{"compound": "Ga2Te5 (digallium pentatelluride)", "space_group": "No. 87", "system": "uniaxial [100] strain of +0.75%", "method": "DFT (LDA)", "remark": "without LO-TO splitting", "highest Γ-point phonon frequency [cm-1]": 231}
{"compound": "ordered In0.6Al0.4As0.2Sb0.8", "space_group": "No. 160", "method": "DFT (r2SCAN)", "remark": "without LO-TO splitting", "highest Γ-point phonon frequency [cm-1]": 349}
{"compound": "ordered PbGeS0.5Te1.5", "space_group": "No. 160", "system": "+3.6% biaxial strain parallel to (0001)", "method": "DFT-PBEsol", "remark": "without LO-TO splitting", "highest Γ-point phonon frequency [cm-1]": 183}
{"compound": "SbN9", "space_group": "No. 148", "system": "pressurized to 2 GPa", "method": "HSE06+D3(BJ)", "remark": "without LO-TO splitting", "highest Γ-point phonon frequency [cm-1]": 2294}
{"compound": "LiSrAs", "space_group": "No. 129", "system": "using the LiSrP cell parameters", "method": "DFT (LDA)", "remark": "without LO-TO splitting", "highest Γ-point phonon frequency [cm-1]": 441}
{"compound": "SnBi2Te4", "space_group": "No. 166", "method": "r²SCAN+rVV10", "remark": "without LO-TO splitting", "highest Γ-point phonon frequency [cm-1]": 143, "experimental value": "highest zone-centre phonon 131 cm⁻¹ (single crystal, Raman at 514 nm)"}
{"compound": "Al2S3 (aluminium sulfide)", "space_group": "No. 12", "method": "MACE-MPA-0+D3(BJ) (machine-learned potential)", "remark": "without LO-TO splitting", "highest Γ-point phonon frequency [cm-1]": 520}
{"compound": "CaCu2Sn2", "space_group": "C2/m", "system": "on the lattice of SrCu2Sn2", "method": "hybrid DFT (HSE06)", "remark": "without LO-TO splitting", "highest Γ-point phonon frequency [cm-1]": 200}